DFT results

## ZrNb3Si2 (Fmm2)
AM05 results
remark: doubtful: it includes the strain energy of another functional's geometry
ΔHf: -0.70 eV/atom

## TiMo3 (Immm)
r2SCAN+SOC results
remark: doubtful: it includes the strain energy of another functional's geometry
ΔHf: -0.12 eV/atom

## Ti6W5Ru (Immm)
PBEsol results
ΔHf: -0.06 eV/atom

## TaNbSe (Imma)
PET-MAD-S 1.6 (machine-learned potential) results
remark: doubtful: it includes the strain energy of another functional's geometry
ΔHf: -0.57 eV/atom

## Au2PSe (R-3m)
r2SCAN results
ΔHf: 0.13 eV/atom

## PbSiC2 (Pmm2)
optB88-vdW results
remark: doubtful: it includes the strain energy of another functional's geometry
ΔHf: 0.86 eV/atom

## Li2SnS2Se (Cmc2_1)
BEEF-vdW results
ΔHf: -0.96 eV/atom

## SmMnGa (P4/nmm)
PBEsol results
ΔHf: -0.18 eV/atom

## Mn2MoN (R-3m)
PBEsol results
remark: not the ground state
ΔHf: -0.15 eV/atom

## Ba2SmMnS5 (Cmc2_1)
PBE results
ΔHf: -1.95 eV/atom

## ordered ZnGe0.5Si0.5As2 (P1)
PBEsol results
ΔHf: -0.10 eV/atom

## Ni2Pd4Au3In3 (P3m1)
r2SCAN results
ΔHf: -0.25 eV/atom

## SrCuSF (P4/nmm)
BLYP+D3(BJ) results
ΔHf: -2.39 eV/atom

## Co2Cu2In2BiSb (P1), P1 order with 50% unlike pairs
SevenNet-l3i5 (machine-learned potential) results
ΔHf: 0.06 eV/atom

## La3Fe2N6 (I4/mmm)
PET-OMat-S (machine-learned potential) results
ΔHf: -0.83 eV/atom

## HfAlNbN3 (P-3m1), P-3m1 configuration, 33% heteroatomic pairs
r2SCAN results
ΔHf: -1.37 eV/atom

## Mg6Cd2Zn4Te3S9 (Pm)
PBEsol+D3(BJ) results
remark: doubtful: it includes the strain energy of another functional's geometry
ΔHf: -0.90 eV/atom

## NaAuH2S2 (Pm)
rev-vdW-DF2 results
ΔHf: -0.36 eV/atom

## ordered SnS0.4Se0.8Te0.8 (P3m1)
HSE06+D3(BJ) results
remark: doubtful: it includes the strain energy of another functional's geometry
ΔHf: -0.29 eV/atom

## Cs2NpCl6 (Fm-3m)
MS-PBEl results
ΔHf: -1.91 eV/atom
experiment: Cs2NpCl6 (P-3m1): formation enthalpy -1976 kJ/mol (298.15 K, selected value of the NEA critical review)

## Ca2AuO2I (R-3m)
PBEsol results
ΔHf: -2.00 eV/atom

## Ti3Pt2NiGe3 (P3m1)
PET-OMat-S+D3(BJ) (machine-learned potential) results
ΔHf: -0.79 eV/atom

## Ba3Au2Zn2P4 (P-3m1)
r2SCAN results
ΔHf: -0.91 eV/atom

## LiLuPdGe (F-43m)
optB86b-vdW results
ΔHf: -0.72 eV/atom